1. Pb4SSe2Te (space group Imma), 62% unlike-species pairs, Imma ordering: GGA-PBEsol polycrystalline transverse sound velocity 1.876 km s⁻¹, Debye temperature from elastic constants 201.9 K
2. BaIrF6 (barium hexafluoroiridate(IV)) (space group R-3m), uniaxial strain ε = +3% along [11-20]: r2SCAN meta-GGA mean atomic volume 15 Å3/atom [experiment: unstrained BaIrF6 (R-3): volume 14.38 Å³/atom (293 K, diffraction)]
3. Sr3C (space group Cmme), at 2 gigapascals: DFT-LDA DOS near E_F (about ±0.2 eV) 1.081 states/eV per atom
4. VCu3 (space group Pmmn): HSE06 hybrid DFT polycrystalline transverse sound velocity 2.712 km s⁻¹, Debye temperature from elastic constants 394.7 K
5. Ba3W2N6 (space group I4/mmm): GGA-PBEsol theoretical energy band gap 0.0 eV
6. Cs3MnCl5 (space group I4/mcm): PET-OMat-S (machine-learned potential) bulk elastic modulus 11 GPa
7. Ba4AsI5 (space group Immm): GGA-PBEsol bulk elastic modulus 17 GPa
8. MnCo2Ge (space group Fm-3m), +1.5% biaxial strain in the (001) plane: PET-OMat-S (machine-learned potential) elastic strain energy 3.824 meV/atom, direction-averaged in-plane stress σ_ip (positive for tension) 3.547 GPa
9. KVCl6 (space group F-43m), uniaxial strain ε = +2% along [111]: HSE06 hybrid DFT a-axis lattice constant 9.913 Å, density ρ 2.065 g cm⁻³, average nearest-neighbor distance ⟨d_NN⟩ 2.400 Å, smallest first-neighbour distance of potassium 3.484 Å, longest K bond length in the first coordination shell 3.543 Å, mean ε_trans -0.548 %
10. copper(II) molybdate-III (space group P-1), +2% (001) biaxial strain: mBEEF largest single-site spin moment (m_max) 0.692 μ_B
11. InHF2 (space group P63/mmc): GGA-PBEsol bulk elastic modulus 24 GPa
12. Co2InBi2 (space group P21/m): PET-OMat-S (machine-learned potential) E_f 0.2 eV per atom
13. MgCl2 (magnesium dichloride), sheet, ε_biax = +0.5% in plane: HSE06 hybrid DFT lowest zone-center optical phonon frequency (negative if imaginary) 154.4 1/cm
14. In6N2P3Sb (space group Pm), -0.5% (010) biaxial strain: r2SCAN meta-GGA a-axis lattice constant 5.658 Å, cell parameter along the b axis 4.004 Å, c-axis lattice parameter 12.19 Å, density ρ 5.599 g cm⁻³, average nearest-neighbor distance ⟨d_NN⟩ 2.360 Å, smallest first-neighbour distance of antimony 2.734 Å
15. MgCuGaTe3 (space group Cm): r2SCAN meta-GGA (remark: doubtful) harmonic mean of the directional hole effective masses 0.277 mₑ
16. NaLiTa2S4 (space group P-3m1): HSE06 hybrid DFT Debye temperature from elastic constants 397.6 K
17. WCo4Ti5 (space group P4/mmm): GGA-PBEsol mean atomic volume 13 Å3/atom
18. WReSe4, sheet: rev-vdW-DF2 DOS near E_F (about ±0.2 eV) 0.385 states/eV per atom
19. InAlB2N4 (space group I-42m): MACE-MPA-0 (machine-learned potential) E_f -0.4 eV per atom
20. V6RhGa (space group Pm-3), -0.75% (110) biaxial strain: r2SCAN meta-GGA mean atomic volume 13 Å3/atom
21. Al4SnSiTe2 (space group I-4), +1% biaxial strain in the (001) plane: PET-OMAD-S+D3(BJ) (machine-learned potential) elastic strain energy 1.195 meV/atom, direction-averaged in-plane stress σ_ip (positive for tension) 0.705 GPa
22. Sn3SiO8 (space group I-42m): MACE-MPA-0 (machine-learned potential) lowest zone-center optical phonon frequency (negative if imaginary) -66.99 1/cm
23. δ-GaSe (space group P63mc), +3.6% shear strain between [11-20] and [0001]: HSE06+D3 theoretical direct band gap 1.910 eV, elastic strain energy 0.097 meV/atom, τ_shear 0.189 GPa [experiment: GaSe (P63mc): band gap 3.5 eV (film, 1 layer, 77 K, scanning tunnelling spectroscopy)]
24. ordered Sn0.5Ge0.5Se (space group C2/m): r2SCAN meta-GGA a-axis lattice constant 7.112 Å, cell parameter along the b axis 4.108 Å, c-axis lattice parameter 7.148 Å, density ρ 5.886 g cm⁻³, average nearest-neighbor distance ⟨d_NN⟩ 2.876 Å, interaxial angle β in the conventional cell 109.3 °